Calculated properties

formula, symmetry, case, theory, remark, result, expt.
tetragonal Pt₄MgCa₂Ge₃, P4̄m2, -, AM05, -, computed bandgap 0.00 eV, -
rhombohedral BiTaLi₂O₆, R3, -, SevenNet-0 (machine-learned potential), -, heat of formation -1.97 eV per atom, -
tetragonal Ca₃PBrCl₂, P4/mmm, -, BLYP, -, elastic stiffness constant C33 84.73 GPa; elastic stiffness constant C44 20.12 GPa; Poisson's ratio (Voigt–Reuss–Hill average) 0.226; polycrystalline longitudinal elastic wave velocity v_l 5.228 km/s; shear sound speed (polycrystalline) 3.111 km/s; θ_D from elastic constants 334.3 K, -
trigonal FeBaSeO₆, P312, -, r2SCAN+SOC, -, magnetic moment 0.22 μ_B/atom, -
Co4Ni3Cu, P2/m, -1% uniaxial strain along [010], SevenNet-l3i5 (machine-learned potential), -, E_strained − E_unstrained 0.955 meV/atom; σ_uniaxial (tensile > 0) -2.835 GPa, -
hexagonal Bi₂InAu₂, P6₃/mmc, -, BLYP, doubtful: it includes the strain energy of another functional's geometry, heat of formation -0.01 eV per atom, -
tetragonal MgB₂SiN₄, I4̄2m, -, GGA-PBEsol, -, bulk modulus K 264 GPa, -
cubic TlY₃C, Pm3̄m, at the lattice parameters of Sc₃TlC, r²SCAN, -, mean distance to the closest neighbouring atom 2.460 Å; average Y-site bond length (2 nearest neighbors) 2.272 Å, -
Ca3Ag3SbP2, P-6, -, GGA-PBEsol, -, frequency of the lowest Γ-point optical mode (negative values denote imaginary frequencies) 66.24 cm^-1, -
monoclinic AuPTe, Cm, "uniaxial strain ∥ [010]: +2.4%, transverse dimensions constant", HSE, -, density of states N(E) averaged over approximately E_F ± 0.2 eV 0.210 states/eV per atom, -
cubic MnRb₂I₆, Fm3̄m, -, GGA-PBEsol, -, arithmetic mean of the Voigt and Reuss shear moduli 4.51 GPa; Young's modulus E in the Hill approximation 12.16 GPa; elastic stiffness constant C11 15.83 GPa; elastic stiffness constant C12 12.26 GPa; elastic stiffness constant C44 8.23 GPa; highest spin moment of any atom 3.274 μB, -
monoclinic BiSnTe₃, P2₁/m, -, HSE, doubtful: it includes the strain energy of another functional's geometry, heat of formation -0.20 eV per atom, -
PbHgSSe, P2/m, -, OFR2, -, density of states N(E) averaged over approximately E_F ± 0.2 eV 0.247 states/eV per atom, -
trigonal Sn₂CaTe₃, P3̄m1, -, BEEF-vdW, -, elastic stiffness constant C13 26.25 GPa; elastic stiffness constant C33 57.13 GPa; elastic stiffness constant C44 32.61 GPa; Poisson's ratio (Voigt–Reuss–Hill average) 0.240; polycrystalline longitudinal elastic wave velocity v_l 3.529 km/s; shear sound speed (polycrystalline) 2.064 km/s, -
Na2SrSe2, P-3m1, -, MACE-MPA-0+D3(BJ) (machine-learned potential), -, elastic stiffness constant C44 23.84 GPa; Poisson's ratio (Voigt–Reuss–Hill average) 0.255; polycrystalline longitudinal elastic wave velocity v_l 4.224 km/s; shear sound speed (polycrystalline) 2.424 km/s; θ_D from elastic constants 267.3 K, -
tetragonal ordered Mg₀.₂₅Cd₀.₇₅Te, P4̄m2, at the lattice parameters of MgZn₃Te₄, TASK, -, direction-averaged hole mass m_h (harmonic mean) 0.325 m_e, -
tetragonal HfAl₂ZnN₄, I4̄2m, -, optPBE-vdW, without LO-TO splitting, highest optical phonon frequency at Γ 732 cm^-1, -
orthorhombic Cu₃Ge, -, -, r²SCAN, -, V/N 12.4 Å3/atom, -
tetragonal CTe₂, P4₂/mnm, -, HSE06+D3(BJ), -, heat of formation 1.32 eV per atom, -
Hf5RhIr4, P4/mmm, -, r²SCAN, -, density of states N(E) averaged over approximately E_F ± 0.2 eV 0.706 states/eV per atom, -
rhombohedral HfMn₂MgO₆, R3, -, r²SCAN, -, electron effective mass m* 1.80 m_e, -
orthorhombic ordered PbAs₀.₅P₀.₅, Amm2, -, PET-MAD-S 1.6 (machine-learned potential), -, heat of formation 0.08 eV per atom, -
tetrataenite (NiFe), -, under an applied pressure of 2 GPa, GGA-PBEsol, -, volume change -0.918 %, -
rhombohedral Ag₂O, R3̄m, "(0001) biaxial strain, ε = +2.4%", GGA-PBEsol, -, V/N 14.0 Å3/atom, unstrained Ag2O (Pn-3m): volume 17.98 Å³/atom (diffraction)